PET-OMat-S+D3(BJ) (machine-learned potential) gives CsRb2TlCl4 [I4/mmm] (remark: doubtful: the cell and its end members may not have kept one structure) an energy of mixing from Rb3TlCl4 and Cs3TlCl4 in the I4/mmm structure of 4.777 meV/atom.
LDA predicts that NaSr2LaS4 [P2/m] has a formation energy of -2.10 eV/atom.
PBEsol gives LaPdGeN [P4/nmm] a density of states within about 0.2 eV of the Fermi level of 0.383 states/eV per atom, a shear modulus (Hill average) of 51.09 GPa, a Young's modulus (Hill average) of 135.8 GPa, an elastic constant C11 of 156.6 GPa, an elastic constant C12 of 112.3 GPa and an elastic constant C13 of 104.3 GPa.
MACE-MPA-0 (machine-learned potential) gives Cu2CdSiS3Se [Cm] a lowest optical phonon at the zone centre (negative if imaginary) of 53.11 cm⁻¹.
PET-OMat-S (machine-learned potential) predicts that TaNbWAg3 [Pm] (remark: without LO-TO splitting) has a highest zone-center phonon frequency of 193 cm-1.
HSE06 predicts that Sr5CaAg4Hg2 [C2/m] has a density of states within about 0.4 eV of the Fermi level of 0.675 states/eV per atom.
r2SCAN gives HfTi2SiC4 [P3m1] (+1.6% equibiaxial strain in (0001), other strain components zero) a mean distance to the nearest neighbour of 2.004 Å, a shortest distance from Si to its first shell of neighbours of 1.858 Å and a longest distance from Si to its first shell of neighbours of 2.045 Å.
SOGGA gives KRbLaYTe4 [P2/m] (under biaxial strain of +1.6% in the (001) plane) (remark: without LO-TO splitting) a highest zone-center phonon frequency of 160 cm-1.
HSE06+D3 predicts that Sr2CdI6 [P-31m] (remark: without LO-TO splitting) has a highest zone-center phonon frequency of 137 cm-1.
PET-OMat-S (machine-learned potential) predicts that Ga3Al3P2Sb4 [P3m1] ([11-20] axis strained by +1.5%, remaining dimensions unchanged) (remark: without LO-TO splitting) has a highest zone-center phonon frequency of 401 cm-1.
r2SCAN gives L12 VNi3 a volume of 11.0 Å³/atom. In the lab, VNi3 (I4/mmm) shows a volume of 11.31 Å³/atom (diffraction).
PBEsol predicts that HfAuIn [F-43m] (remark: doubtful) has a static dielectric constant of 24.6.
LDA (VWN) predicts that ZrFeRhGa [F-43m] (+1.5% biaxial strain in the (001) plane, other dimensions held) has a density of states within about 0.2 eV of the Fermi level of 0.198 states/eV per atom and a mean Fermi velocity of 2.733 10⁵ m/s.
PET-OMAD-S (machine-learned potential) gives Ti4BN3 [Pm-3m] a formation energy of -1.62 eV/atom.
HSE06 gives AgLi4NBr2 [R-3m] a mean electron effective mass of 0.31 m_e.
r2SCAN+D3(BJ) predicts that cuprous cyanide [P6mm] has a volume of 14.7 Å³/atom.